formula & space group & case & theory & remark & result & measured \\
\hline
tetragonal Al2 La1 O6 Y1 & No. 121 & uniaxial ε_[100] = -3.6%, ε$_{⊥}$ = 0 & PBEsol & - & hole mass (harmonic mean over directions) 0.954 m_e; energy relative to the unstrained cell 17.04 meV/atom; uniaxial stress, positive in tension -15.02 GPa & - \\
β-CuBr & - & - & GFN1-xTB (tight binding) & - & calculated smallest direct gap 2.211 eV & CuBr (cubic, F-43m): band gap = 2.94 eV (293 K) \\
cubic perovskite CsCdCl$_{3}$ & - & - & GW (G0W0@PBE) & - & calculated band gap 3.7 eV & CsCdCl3 (P63/mmc): optical gap = 4.75 eV (optical absorption) \\
monoclinic Co2 Nb1 Pd1 Si4 & No. 6 & at 8 GPa & PBEsol & - & volume 12 Å³ per atom & - \\
cubic Al1 Fe1 O6 Y2 & No. 225 & at 5 GPa & PBE & - & lattice constant a 7.390 Å; density 5.869 g/cm³; mean distance to the nearest neighbour 1.994 Å; shortest distance from O to its first shell of neighbours 1.836 Å; longest distance from O to its first shell of neighbours 1.859 Å; change in volume -2.309 % & - \\
tetragonal ordered Sc$_{0.8}$In$_{0.2}$N & No. 139 & - & PET-OMat-S+D3(BJ) (machine-learned potential) & - & lowest optical phonon at the zone centre (negative if imaginary) 109.6 cm⁻¹ & - \\
cubic SrVO3 & Pm-3m & spins ferromagnetic & PW91 & doubtful & net moment 0.1 μB per atom & - \\
rhombohedral ordered InP$_{0.25}$As$_{0.5}$Sb$_{0.25}$ & No. 160 & under biaxial strain of +1% in the (0001) plane & PBEsol & - & volume 29 Å³ per atom & - \\
trigonal Te & No. 154 & -0.5% uniaxial strain parallel to [1$\bar{1}$00] & r²SCAN+D4 & - & energy relative to the unstrained cell 0.068 meV/atom; uniaxial stress, positive in tension -0.094 GPa & - \\
Ge2N2O & Cmc21 & - & PBE & - & lattice constant a 9.433 Å; lattice constant b 5.839 Å; lattice constant c 5.178 Å; density 4.408 g/cm³; mean distance to the nearest neighbour 1.805 Å; shortest distance from Ge to its first shell of neighbours 1.781 Å & a = 9.312, b = 5.755, c = 5.105 Å (time-of-flight neutron diffraction, on the paper's own axes) \\
monoclinic Hf1 S3 & No. 11 & - & HSE06@PBE & - & calculated smallest direct gap 2.044 eV & Hf1 S3 (monoclinic ZrSe3-type, P21/m): smallest direct gap = 2.3 eV (nanostructure, UV-vis-NIR absorption) \\
monoclinic Mg1 O3 Zn2 & No. 8 & Cm ordering, 50% unlike pairs & PBEsol & - & calculated smallest direct gap 1.501 eV & Mg1 O3 Zn2 (alloy, P63mc): band gap = 3.99 eV (film, optical transmission) \\
Cs4BiNbBr12 & R-3m & on the lattice of Cs4BiNbI12 & PBEsol & doubtful & mean electron mass 6.44 electron masses & - \\
trigonal ordered W$_{0.5}$Mo$_{0.5}$Al$_{5}$ & No. 149 & applied [11$\bar{2}$0]–[1$\bar{1}$00] shear of +6.75% & PBEsol & doubtful & energy relative to the unstrained cell 19.58 meV/atom & - \\
monoclinic ordered NbAs$_{0.375}$P$_{0.625}$ & No. 8 & +3% biaxial strain in (001), no Poisson relaxation & PBEsol & doubtful: the average over energy may be far from the value at the Fermi level itself, and can even change the other way & density of states within about 0.4 eV of the Fermi level 0.307 states/eV per atom & - \\
orthorhombic Hf2 K1 La1 O6 & No. 38 & - & PBE & doubtful & mean electron mass 0.78 electron masses & - \\